Al6SbP2As3 in P31m was studied in GFN1-xTB (tight binding), where its bulk elastic modulus equals 70 GPa.

Within GGA-PBEsol, Li₂GaAlO₄ in C222₁ is found to have a bulk elastic modulus of 92 GPa.

Within GGA-PBE, L12 Ag₃Au in Pm3̄m is found to have a bulk elastic modulus of 102 GPa.

Within GGA-PBEsol, AlGa3P2As2 in Pm is found to have a bulk elastic modulus of 78 GPa.

Within MEAM (force field), FeCoNi in Imm2 is found to have a bulk elastic modulus of 200 GPa. Experimentally, FeCoNi (alloy, Fm-3m) has a bulk modulus of 177 GPa (from single-crystal sound velocities).

Within SevenNet-0 (machine-learned potential), PdNiGeSi in P2₁/m is found to have a bulk elastic modulus of 138 GPa.

Within MACE-MPA-0+D3(BJ) (machine-learned potential), HfZrGeSiO₈ in I4̄ is found to have a bulk elastic modulus of 225 GPa.

Na₃In in Fm3̄m was studied in PET-OMat-S (machine-learned potential), where its bulk elastic modulus equals 13 GPa.

Within PBE+D3(BJ), InGa3TeSe3 in P3m1 is found to have a bulk elastic modulus of 28 GPa.

InGaS₃ in R3c was studied in GGA-PBEsol, where its bulk elastic modulus equals 87 GPa.

Within GGA-PBE, akimotoite (magnesium metasilicate) is found to have a bulk elastic modulus of 191 GPa. Experimentally, it has a bulk modulus of 212 GPa (ilmenite, Brillouin scattering).

Within PET-MAD-S 1.6+D3(BJ) (machine-learned potential), In₅GaSe₆ in Cm is found to have a bulk elastic modulus of 29 GPa.

Pb₃SiGe₂C₆ in P31m was studied in GGA-PBE, where its bulk elastic modulus equals 122 GPa.

MoRuAl4 in Cmmm was studied in PET-OMAD-S (machine-learned potential), where its bulk elastic modulus equals 149 GPa.

NaBiF₄ (sodium bismuth tetrafluoride) in R3̄m was studied in PBEsol+D3(BJ), where its bulk elastic modulus equals 52 GPa.

Hf2ZrW3N6 in P-6 was studied in PET-OMat-S (machine-learned potential), where its bulk elastic modulus equals 278 GPa.

Pt₃Pd₃GeSi₂ in Amm2 was studied in PET-MAD-S 1.6 (machine-learned potential), where its bulk elastic modulus equals 128 GPa.

K₂AgBi in Cmcm was studied in GGA-PBE, where its bulk elastic modulus equals 16 GPa.

PdSeS in P21/c was studied in PET-OMAD-S (machine-learned potential), where its bulk elastic modulus equals 38 GPa.

Within GGA-PBE, NaCd3 in Fm-3m is found to have a bulk elastic modulus of 31 GPa.

Cd₈TeSe₆S in F4̄3m was studied in PET-OMat-S+D3(BJ) (machine-learned potential), where its bulk elastic modulus equals 49 GPa.

Hf₂ZrS₄Se₂ in Cm was studied in PBE+D3(BJ), where its bulk elastic modulus equals 38 GPa.

Within GGA-PBEsol, Ca₂BrCl₃ in Pm is found to have a bulk elastic modulus of 22 GPa.

Within PET-OMAD-S (machine-learned potential), In8Al3GaP12 in P1 is found to have a bulk elastic modulus of 70 GPa.